Calculated properties

Formula & Space group & Case & Method & Ionisation energy (DD-RSH-CAM) [eV] & Electron affinity χ calculated with DD-RSH-CAM [eV] & lab value \\
\hline
AlGaPSe & R3m, #160 & (0001) facet & DD-RSH-CAM, with the vacuum from r²SCAN+rVV10 & 5.11 & 2.98 & - \\
PbAsO$_{3}$Cl & R$\bar{3}$, #148 & (0001) facet & DD-RSH-CAM, with the vacuum from r²SCAN+rVV10 & 8.59 & 3.21 & - \\
InTlCl$_{6}$ & P312, #149 & (0001) facet & DD-RSH-CAM, with the vacuum from r²SCAN+rVV10 & 9.98 & 4.85 & - \\
α-GaCuO$_{2}$ & - & (01$\bar{1}$2) facet & DD-RSH-CAM, with the vacuum from r²SCAN+rVV10 & 6.35 & 3.09 & - \\
h-BN & P63/mmc & (0001) surface & DD-RSH-CAM, with the vacuum from r²SCAN+rVV10 & 7.27 & 0.48 & BN (cubic, F-43m): electron affinity = -0.3 eV \\
GaOCl & Pca2$_{1}$, #29 & (010) facet & DD-RSH-CAM, with the vacuum from r²SCAN+rVV10 & 10.30 & 3.86 & - \\
AlBiBa$_{3}$O$_{3}$ & P2$_{1}$/m, #11 & (001) facet & DD-RSH-CAM, with the vacuum from r²SCAN+rVV10 & 3.85 & 2.04 & - \\
ZnTe & - & (110) facet & DD-RSH-CAM, with the vacuum from r²SCAN+rVV10 & 5.84 & 3.06 & ionisation energy = 5.76 eV ((110) face); ZnTe (F-43m): electron affinity = 3.53 eV \\